Crystal & Space group & System & Theory & Remark & Result & experiment \\
\hline
AlGaIn2Te4(100) surface & C2, no. 5 & 17.6 Å thin film & HSE06 & doubtful: it includes the strain energy of another functional's geometry & surface energy 0.21 J/m2 & - \\
Nb2Fe3Al & P63/mmc & - & HSE06 & - & density of states within about 0.4 eV of the Fermi level 0.664 states/eV per atom; spin polarisation near the Fermi level 25.84 %; largest spin moment on one atom 2.975 μB & - \\
GaNi5Se8 & I-4m2, no. 119 & nitrogen substitutional on selenium (N_{Se}) (next to 1 Ga and 3 Ni), substitution level 1/16 & r2SCAN & - & density of states within about 0.4 eV of the Fermi level 0.574 states/eV per atom & - \\
Al27Cu2Ni16 & Cm, no. 8 & middle impurity pair & mBEEF & - & density of states within about 0.4 eV of the Fermi level 0.249 states/eV per atom & - \\
Ag3Al4Ni5Ti4 & P-43m, no. 215 & - & r2SCAN+rVV10 & doubtful & energy of mixing from TiAg2Al and TiNi2Al in the Fm-3m structure 61.65 meV/atom & - \\
Ir3Sc2Sn2 & R3m, no. 160 & neutral tin antisite on the iridium site (Sn_{Ir}) (site 2 of 3), 28-atom cell, μ_i = μ_i(pure element) & r2SCAN & - & defect formation energy 2.89 eV & - \\
InPd & C2/m, no. 12 & - & HISS & - & density of states within about 0.2 eV of the Fermi level 0.289 states/eV per atom & - \\
Cl5F3H4Na4 & Cm, no. 8 & - & HSE06 & - & energy of formation -1.63 eV/atom & - \\
Ca3FeN3 & Cmcm, no. 63 & - & PBEsol+DMFT & - & largest lasting moment of a d shell in the paramagnet 2.717 μB; largest instantaneous moment of a d shell 2.963 μB & - \\
HgS2SeZn2(11-20) surface & R3m, no. 160 & 7.9 Å thin film & LDA & - & ionization energy 5.92 eV & - \\
Ba5Sn2Bi & I4/mcm & neutral Bi vacancy, 32-atom cell & HSEsol & - & density of states within about 0.4 eV of the Fermi level 0.463 states/eV per atom & - \\
KNbO3 & Amm2, no. 38 & germanium substitutional on niobium (Ge_{Nb}), substitution level 1/8 & HSE06 & doubtful & net spin moment of the cell 1 μB & - \\
CuNi5Te8 & I-4m2, no. 119 & - & HISS & - & density of states within about 0.4 eV of the Fermi level 0.440 states/eV per atom & - \\
IrV5(100) surface & Cmmm, no. 65 & 8.5 Å thin film & PBEsol & - & surface energy 2.99 J/m2 & - \\
MoS2Te2W & - & selenium substitutional on sulfur (Se_{S}) (next to 1 Mo and 2 W) in a sheet, substitution level 1/12 & HSE06 & - & calculated widest gap near the Fermi level 1.594 eV; calculated gap between filled and empty levels 1.594 eV & - \\
Al3MnNi2 & P4/mmm, no. 123 & - & LDA & - & density of states within about 0.4 eV of the Fermi level 0.485 states/eV per atom; spin polarisation near the Fermi level -4.27 %; largest spin moment on one atom 2.670 μB & - \\
AlCuIrTi & F-43m, no. 216 & platinum substitutional on iridium (Pt_{Ir}), substitution level 1/8 & r2SCAN & - & lattice constant a 6.068 Å; mean distance from the doped site to its 8 nearest neighbours 2.643 Å; change in volume per atom 0.349 % & - \\
rock salt CTi & Fm-3m, no. 225 & cadmium substitutional on titanium (Cd_{Ti}), substitution level 1/16 & PBEsol & - & density of states within about 0.4 eV of the Fermi level 0.228 states/eV per atom & - \\
Mo4V5(110) surface & I4/mmm, no. 139 & 6.4 Å thin film & PBEsol & - & density of states within about 0.2 eV of the Fermi level 1.200 states/eV per atom & - \\
PtRu4 & P6_3/mmc, no. 194 & palladium substitutional on platinum (Pd_{Pt}), dopant: Pd, 25% & v2-sregTM & - & density of states within about 0.4 eV of the Fermi level 0.962 states/eV per atom & - \\
Hf5SSe9 & Cm, no. 8 & ultrathin sheet, number of layers: 2 & r2SCAN+D3(BJ) & - & hole mass (harmonic mean over directions) 0.206 m_e & - \\
BiInNa2Se4 & P2/m, no. 10 & - & PET-OMat-S (machine-learned potential) & - & energy of formation -0.76 eV/atom & - \\
GeIn2STe2(11-20) surface & P3m1, no. 156 & 4.1 Å thin film & HSE06 & - & electron affinity 4.05 eV & - \\
Fe3O12RuSr4 & P4/mmm, no. 123 & neutral ruthenium antisite on the iron site (Ru_{Fe}) (site 1 of 3), 40-atom supercell & optPBE-vdW & - & largest spin moment on one atom 3.219 μB & - \\
Ga2MgPt2Zn2 & R-3m, no. 166 & - & SevenNet-0 (machine-learned potential) & - & bulk modulus 88 GPa & - \\
Ag3Mg2Sc2 & R-3m, no. 166 & - & r2SCAN & - & lattice constant a 4.826 Å; lattice constant c 21.36 Å; density 5.342 g/cm³; mean distance to the nearest neighbour 2.742 Å; shortest distance between two atoms 2.686 Å & - \\
CdMgTe3Zn & Imm2, no. 44 & - & DSH & - & calculated widest gap near the Fermi level 2.615 eV; calculated gap between filled and empty levels 2.615 eV & - \\
Ba2InO3F & P4/nmm & (100) surface, 4.2 Å film & HSE06 & - & calculated band gap 3.03 eV & bulk Ba2InO3F (P4/nmm): band gap = 4.28 eV (powder, diffuse reflectance) \\
Rh2Ta & Cmmm, no. 65 & - & OFR2 & - & calculated band gap 0.00 eV & - \\
Y4Zn3In & R-3m & - & r2SCAN+SOC & - & density of states within about 0.4 eV of the Fermi level 0.694 states/eV per atom & - \\
FI2La & P6_3/mmc, no. 194 & ultrathin sheet, number of layers: 4 & HSE06+D3 & - & cleavage energy 0.15 J/m2 & - \\
Zn2In4Se7S & Pm & - & rev-vdW-DF2 & - & density 5.317 g/cm³; mean distance to the nearest neighbour 2.560 Å; lattice constant a 7.015 Å; lattice constant b 4.053 Å; lattice constant c 13.12 Å; β of the conventional cell 100.2 ° & - \\